DFT results

Fe3CoAs4 (space group P21/m); r²SCAN; volume per atom: 14 Å³/atom
Mn2PtO6 (space group C2/m); r²SCAN; volume per atom: 10 Å³/atom
Nb₂KO₃N (space group Pm, no. 6), spin-restricted; r2SCAN+rVV10; volume per atom: 15 Å³/atom
CaNaSb (space group P6̄2m, no. 189); r²SCAN; volume per atom: 29 Å³/atom
Ba3MgSb2O9 (space group P63/mmc); r²SCAN; volume per atom: 14 Å³/atom [experiment: volume 14.21 Å³/atom (diffraction)]
SeS₂ (space group C2, no. 5), spin-restricted; GGA-PBE; volume per atom: 33 Å³/atom
TcRuI₄Cl₂ (space group C2/m, no. 12); r2SCAN+rVV10; volume per atom: 31 Å³/atom
Ni3O4 (space group Pbam); r2SCAN+U; volume per atom: 9 Å³/atom
CrLaOTe₂ (space group Pnma, no. 62); r²SCAN; volume per atom: 23 Å³/atom
WHfI₇ (space group Cm, no. 8); r2SCAN+rVV10; volume per atom: 37 Å³/atom
Hf₄Lu₂O₁₁ (space group Cm, no. 8), spin-restricted; r2SCANh; volume per atom: 12 Å³/atom
Nb6Ni16Ge7 (space group Fm-3m); r²SCAN; volume per atom: 13 Å³/atom
LaTaO4 (space group Cmc21); r2SCAN+rVV10; volume per atom: 14 Å³/atom [experiment: volume 13.72 Å³/atom (diffraction)]
La₃B₂N₄ (space group Immm, no. 71); r2SCANh; volume per atom: 14 Å³/atom
CmB6 (space group Pm-3m); r²SCAN; volume per atom: 10 Å³/atom
ULiKF₈ (space group I4̄, no. 82); r2SCAN+U; volume per atom: 15 Å³/atom
GaIr₃Ca₂ (space group P6₃/mmc, no. 194); r²SCAN; volume per atom: 18 Å³/atom
WUN₂ (space group Pnma, no. 62); r²SCAN; volume per atom: 12 Å³/atom
Fe₂Mg₂O₅ (space group P2₁/c, no. 14); r2SCAN+U; volume per atom: 10 Å³/atom
Zr₃Ge₂ (space group P4/mbm, no. 127); GGA-PBE; volume per atom: 20 Å³/atom
CdKSb (space group P6̄m2, no. 187); HSEsol; volume per atom: 35 Å³/atom
Hg₂TeO₃ (space group Pma2, no. 28); r2SCAN+D4; volume per atom: 20 Å³/atom [experiment: volume 19.69 Å³/atom (diffraction)]
NaP (space group P2₁/c, no. 14); GGA-PBE; volume per atom: 21 Å³/atom [experiment: NaP (P212121): volume 21.60 Å³/atom (diffraction)]
Cs₂SiTe₃ (space group C2/m, no. 12); r²SCAN; volume per atom: 46 Å³/atom